{"formula": "BaSrBiCl", "sg": "P4/mmm", "xc": "DFT (r2SCAN)", "remark": "without LO-TO splitting", "highest phonon wavenumber at q = 0 (without LO–TO splitting) [1/cm]": 119}
{"formula": "Al7Cu4Ni", "sg": "Pmmm, No. 47", "xc": "MACE-MPA-0 (machine-learned potential)", "remark": "without LO-TO splitting", "highest phonon wavenumber at q = 0 (without LO–TO splitting) [1/cm]": 439}
{"formula": "scandium aluminate", "sg": "R3c, No. 161", "case": "+3% equibiaxial strain in (0001), other strain components zero", "xc": "DFT (PBEsol)", "remark": "without LO-TO splitting", "highest phonon wavenumber at q = 0 (without LO–TO splitting) [1/cm]": 639}
{"formula": "PtS2Se2Zr", "case": "isolated sheet, under an in-plane biaxial strain of +0.75%", "xc": "DFT (PBEsol)", "remark": "without LO-TO splitting", "highest phonon wavenumber at q = 0 (without LO–TO splitting) [1/cm]": 374}
{"formula": "ordered GaTe0.75S0.25", "sg": "P3m1, No. 156", "case": "ε_biax = -1% in the (0001) plane", "xc": "PET-OMat-S+D3(BJ) (machine-learned potential)", "remark": "without LO-TO splitting", "highest phonon wavenumber at q = 0 (without LO–TO splitting) [1/cm]": 292}
{"formula": "GaRu", "sg": "Pm-3m, No. 221", "case": "cell parameters taken from RuSi", "xc": "DFT (r2SCAN)", "remark": "without LO-TO splitting", "highest phonon wavenumber at q = 0 (without LO–TO splitting) [1/cm]": 274}
{"formula": "1T-titanium diselenide", "case": "ε_biax = -0.5% in the (0001) plane", "xc": "PBE+D3(BJ)", "remark": "without LO-TO splitting", "highest phonon wavenumber at q = 0 (without LO–TO splitting) [1/cm]": 316}
{"formula": "GeO4Zr", "sg": "Cmmm, No. 65", "case": "+2% strain along the [010] axis, no transverse cell relaxation", "lab value": "unstrained GeO4Zr (I41/a): highest zone-centre phonon = 802 cm⁻¹ (powder, Raman spectroscopy)", "xc": "DFT (PBEsol)", "remark": "without LO-TO splitting", "highest phonon wavenumber at q = 0 (without LO–TO splitting) [1/cm]": 759}
{"formula": "Ga5P2As2Sb", "sg": "R3m", "xc": "GFN1-xTB (tight binding)", "remark": "without LO-TO splitting", "highest phonon wavenumber at q = 0 (without LO–TO splitting) [1/cm]": 321}
{"formula": "C2SiTi", "sg": "P3m1, No. 156", "xc": "DFT (PBE)", "remark": "without LO-TO splitting", "highest phonon wavenumber at q = 0 (without LO–TO splitting) [1/cm]": 807}
{"formula": "FeSTe", "sg": "Pmn21, No. 31", "xc": "DFT (PBE)", "remark": "without LO-TO splitting", "highest phonon wavenumber at q = 0 (without LO–TO splitting) [1/cm]": 336}
{"formula": "AgTa2", "sg": "I4/mcm, No. 140", "xc": "DFT (PBE)", "remark": "without LO-TO splitting", "highest phonon wavenumber at q = 0 (without LO–TO splitting) [1/cm]": 315}
{"formula": "ZrTiO4", "sg": "I-4m2", "case": "-1.5% uniaxial strain along [001]", "lab value": "unstrained ZrTiO4 (zirconium titanate, Zr/Ti disordered, Pbcn): highest zone-centre phonon = 790 cm⁻¹ (powder, Raman spectroscopy)", "xc": "CHGNet 0.3.0 (machine-learned potential)", "remark": "without LO-TO splitting", "highest phonon wavenumber at q = 0 (without LO–TO splitting) [1/cm]": 585}
{"formula": "Cd4Pb3Sr4Te3", "sg": "Cm, No. 8", "xc": "PET-OMAD-S (machine-learned potential)", "remark": "without LO-TO splitting", "highest phonon wavenumber at q = 0 (without LO–TO splitting) [1/cm]": 138}
{"formula": "ordered AlP0.75Sb0.25", "sg": "Amm2, No. 38", "xc": "GFN1-xTB (tight binding)", "remark": "without LO-TO splitting", "highest phonon wavenumber at q = 0 (without LO–TO splitting) [1/cm]": 416}
{"formula": "zinc telluride", "sg": "F-43m, No. 216", "lab value": "highest zone-centre phonon = 177 cm⁻¹ (zinc blende, single crystal, 300 K, off-resonance Raman)", "xc": "bond-order (force field)", "remark": "without LO-TO splitting", "highest phonon wavenumber at q = 0 (without LO–TO splitting) [1/cm]": 241}
{"formula": "ordered PbZr0.5Ti0.5O3", "sg": "P4mm, No. 99", "case": "+2.4% equibiaxial strain in (001), other strain components zero", "xc": "DFT (PBEsol)", "remark": "without LO-TO splitting", "highest phonon wavenumber at q = 0 (without LO–TO splitting) [1/cm]": 785}
{"formula": "ordered Hf0.5Zr0.5SiO4", "sg": "C222, No. 21", "case": "under uniaxial strain of -0.5% in the [100] direction", "lab value": "unstrained Hf0.5Zr0.5SiO4 (alloy, I41/amd): highest zone-centre phonon = 1014 cm⁻¹ (Raman spectroscopy)", "xc": "PET-OMAD-S (machine-learned potential)", "remark": "without LO-TO splitting", "highest phonon wavenumber at q = 0 (without LO–TO splitting) [1/cm]": 889}
{"formula": "L10 AuCu", "case": "ε_biax = +0.5% in the (001) plane", "xc": "PET-OMat-S (machine-learned potential)", "remark": "doubtful: it relaxed to a cell whose proportions differ from the given one's by over 8%; without LO-TO splitting", "highest phonon wavenumber at q = 0 (without LO–TO splitting) [1/cm]": 187}
{"formula": "rock-salt lithium chloride", "sg": "Fm-3m, No. 225", "case": "+2% equibiaxial strain in (001), other strain components zero", "lab value": "LiCl (Fm-3m): highest zone-centre phonon = 201 cm⁻¹ (film, far-infrared transmission)", "xc": "r²SCAN+D3(BJ)", "remark": "doubtful; without LO-TO splitting", "highest phonon wavenumber at q = 0 (without LO–TO splitting) [1/cm]": 247}
{"formula": "CdZnSeTe", "sg": "R3m", "xc": "MACE-MPA-0 (machine-learned potential)", "remark": "without LO-TO splitting", "highest phonon wavenumber at q = 0 (without LO–TO splitting) [1/cm]": 163}
{"formula": "Al5AsNP3", "sg": "Imm2, No. 44", "xc": "DFT (PBEsol)", "remark": "without LO-TO splitting", "highest phonon wavenumber at q = 0 (without LO–TO splitting) [1/cm]": 509}
{"formula": "ordered In0.5Ga0.5As", "sg": "P3m1, No. 156", "case": "+1.6% equibiaxial strain in (0001), other strain components zero", "xc": "GFN1-xTB (tight binding)", "remark": "without LO-TO splitting", "highest phonon wavenumber at q = 0 (without LO–TO splitting) [1/cm]": 243}
{"formula": "ordered In0.5Ga0.5Sb", "sg": "P3m1, No. 156", "case": "ε_biax = -1% in the (0001) plane", "xc": "PET-OMat-S (machine-learned potential)", "remark": "without LO-TO splitting", "highest phonon wavenumber at q = 0 (without LO–TO splitting) [1/cm]": 196}